According to r2SCAN, NaAgCu2Zr2S6 in Amm2 (1 + 1 superlattice) has a density of 4.608 g/cm^3, an average nearest-neighbor distance ⟨dNN⟩ of 2.428 Å, an a of 9.796 Å, a lattice parameter b of 3.684 Å, a c of 12.63 Å and an average nearest-neighbor distance around Na (CN = 6) of 2.948 Å.
At the PBEsol level, ZnMgC in P3m1 (3 + 3 superlattice) shows a density of 4.616 g/cm^3, an average nearest-neighbor distance ⟨dNN⟩ of 2.229 Å, an a of 3.725 Å, a c of 9.136 Å, an average nearest-neighbor distance around Mg (CN = 4) of 2.295 Å and an average nearest-neighbor distance around Zn (CN = 4) of 2.270 Å.
According to r2SCAN, Li2TaNbFe2Sn2 in Pmn21 (2 + 2 superlattice) has a density of 9.252 g/cm^3, an average nearest-neighbor distance ⟨dNN⟩ of 2.640 Å, an a of 4.323 Å, a lattice parameter b of 8.647 Å, a c of 6.115 Å and an average nearest-neighbor distance around Nb (CN = 8) of 2.649 Å.
Measurements on Cu2GeSe3 (Imm2) find a density of 5.57 g/cm³ and a = 3.953, b = 11.865 Å (polycrystal, powder XRD, on the paper's own axes). According to r2SCAN, orthorhombic copper germanium selenide has a density of 5.599 g/cm^3, an average nearest-neighbor distance ⟨dNN⟩ of 2.387 Å, an a of 3.985 Å, a lattice parameter b of 11.73 Å, a c of 5.542 Å and an average nearest-neighbor distance around Se (CN = 4) of 2.413 Å.
At the HSE06 level, MgHgCd2Se4 in I-4 (1 + 1 superlattice) shows a density of 5.590 g/cm^3, an average nearest-neighbor distance ⟨dNN⟩ of 2.610 Å, an a of 6.108 Å, a c of 12.19 Å, an average nearest-neighbor distance around Mg (CN = 4) of 2.577 Å and an average nearest-neighbor distance around Hg (CN = 4) of 2.676 Å.
According to r2SCAN, NiCuCo2Mo4 in Pmm2 (1 + 1 superlattice) has a density of 10.03 g/cm^3, an average nearest-neighbor distance ⟨dNN⟩ of 2.584 Å, an a of 2.620 Å, a lattice parameter b of 4.255 Å, a c of 9.263 Å and an average nearest-neighbor distance around Ni (CN = 12) of 2.614 Å.
At the r2SCAN level, GaInP2 in P3m1 (2 + 2 superlattice) shows a density of 4.459 g/cm^3, an average nearest-neighbor distance ⟨dNN⟩ of 2.426 Å, an a of 4.001 Å, a c of 13.24 Å, an average nearest-neighbor distance around In (CN = 4) of 2.513 Å and an average nearest-neighbor distance around Ga (CN = 4) of 2.413 Å.
At the r2SCAN level, Sn2HgCdSe2 in Pccm (1 + 1 superlattice) shows a density of 7.270 g/cm^3, an average nearest-neighbor distance ⟨dNN⟩ of 2.847 Å, an a of 6.030 Å, a lattice parameter b of 9.017 Å, a c of 5.952 Å and an average nearest-neighbor distance around Hg (CN = 8) of 3.227 Å.
According to r2SCAN, RuSiTe4 in Pca2_1 (2 + 2 superlattice) has a density of 7.121 g/cm^3, an average nearest-neighbor distance ⟨dNN⟩ of 2.712 Å, an a of 6.537 Å, a lattice parameter b of 13.93 Å, a c of 6.554 Å and an average nearest-neighbor distance around Si (CN = 6) of 2.882 Å.
At the PBEsol level, AgCoWTi in Pm shows a density of 11.31 g/cm^3, an average nearest-neighbor distance ⟨dNN⟩ of 2.565 Å, an a of 5.893 Å, a lattice parameter b of 3.096 Å, a c of 6.415 Å and a ∠(a, c) of the conventional cell of 90.27 degrees.
At the HSE06 level, Mg2TiGeO6 in Amm2 (2 + 2 superlattice) shows a density of 4.713 g/cm^3, an average nearest-neighbor distance ⟨dNN⟩ of 1.939 Å, an a of 14.11 Å, a lattice parameter b of 2.834 Å, a c of 9.346 Å and an average nearest-neighbor distance around Ge (CN = 6) of 1.905 Å.
According to r2SCAN, Co2Ni2In2BiSb in Pm (2 + 2 superlattice) has a density of 9.486 g/cm^3, an average nearest-neighbor distance ⟨dNN⟩ of 2.553 Å, an a of 5.174 Å, a lattice parameter b of 3.921 Å, a c of 13.73 Å and a ∠(a, c) of the conventional cell of 90.01 degrees.
According to PBEsol, AsPTe2S4 in P1 (2 + 2 superlattice) has a density of 3.571 g/cm^3, an average nearest-neighbor distance ⟨dNN⟩ of 2.249 Å, an a of 5.938 Å, a lattice parameter b of 8.614 Å, a c of 9.574 Å and an average nearest-neighbor distance around As (CN = 3) of 2.290 Å.
According to PBEsol, Ti6NbMoCu4 in Pmmm (2 + 2 superlattice) has a density of 6.869 g/cm^3, an average nearest-neighbor distance ⟨dNN⟩ of 2.650 Å, an a of 3.126 Å, a lattice parameter b of 8.927 Å, a c of 12.65 Å and an average nearest-neighbor distance around Mo (CN = 14) of 2.842 Å.
According to r2SCAN, Ni6SnSb in R-3m (2 + 2 superlattice) has a density of 9.789 g/cm^3, an average nearest-neighbor distance ⟨dNN⟩ of 2.595 Å, an a of 5.221 Å, a c of 25.55 Å, an average nearest-neighbor distance around Sn (CN = 12) of 2.613 Å and an average nearest-neighbor distance around Sb (CN = 12) of 2.606 Å.
As measured, Al2Se3 (α) has a density of 3.91 g/cm³. At the HSE06 level, Al2Se3 in Imm2 shows a density of 3.789 g/cm^3, an average nearest-neighbor distance ⟨dNN⟩ of 2.363 Å, an a of 3.850 Å, a lattice parameter b of 11.67 Å, a c of 5.672 Å and an average nearest-neighbor distance around Al (CN = 4) of 2.406 Å.
According to r2SCAN, NbTaLa2O8 in Cm (1 + 1 superlattice) has a density of 6.874 g/cm^3, an average nearest-neighbor distance ⟨dNN⟩ of 2.020 Å, an a of 14.69 Å, a lattice parameter b of 3.951 Å, a c of 5.659 Å and a ∠(a, c) of the conventional cell of 90.15 degrees.
At the r2SCAN level, Cd4Ag in I4/m shows a density of 9.092 g/cm^3, an average nearest-neighbor distance ⟨dNN⟩ of 3.033 Å and an average nearest-neighbor distance around Cd (CN = 12) of 3.068 Å.
According to r2SCAN, Y2Cr2In in Cmmm has a density of 6.082 g/cm^3, an average nearest-neighbor distance ⟨dNN⟩ of 2.623 Å, an a of 3.411 Å, a lattice parameter b of 13.89 Å, a c of 4.572 Å and an average nearest-neighbor distance around Cr (CN = 2) of 2.182 Å.
According to HSE06, Zn2Mg2SSe3 in P-42_1m (2 + 2 superlattice) has a density of 3.922 g/cm^3, an average nearest-neighbor distance ⟨dNN⟩ of 2.444 Å, an a of 5.738 Å, a c of 11.53 Å, an average nearest-neighbor distance around Zn (CN = 4) of 2.452 Å and an average nearest-neighbor distance around Mg (CN = 4) of 2.528 Å.
At the HSE06 level, BaMgO4 in C2 shows a density of 4.630 g/cm^3, an average nearest-neighbor distance ⟨dNN⟩ of 1.766 Å, an a of 6.613 Å, a lattice parameter b of 3.931 Å, a c of 6.948 Å and a ∠(a, c) of the conventional cell of 116.3 degrees.
At the r2SCAN level, CrVB2 in C2/m (2 + 2 superlattice) shows a density of 6.018 g/cm^3, an average nearest-neighbor distance ⟨dNN⟩ of 1.976 Å, an a of 7.900 Å, a lattice parameter b of 2.970 Å, a c of 5.858 Å and a ∠(a, c) of the conventional cell of 90.11 degrees.
At the r2SCAN level, AlScCu2O4 in R-3m (1 + 1 superlattice) shows a density of 4.805 g/cm^3, an average nearest-neighbor distance ⟨dNN⟩ of 1.888 Å, an a of 3.031 Å, a c of 34.27 Å, an average nearest-neighbor distance around Al (CN = 6) of 1.974 Å and an average nearest-neighbor distance around Sc (CN = 6) of 2.069 Å.
At the PBEsol level, MnRb2Br2Cl2 in Cmm2 (2 + 2 superlattice) (remark: not the ground state) shows a density of 3.494 g/cm^3, an average nearest-neighbor distance ⟨dNN⟩ of 2.771 Å, an a of 7.260 Å, a lattice parameter b of 16.37 Å, a c of 7.304 Å and a mean nearest-neighbor distance dNN(Br) of 2.639 Å.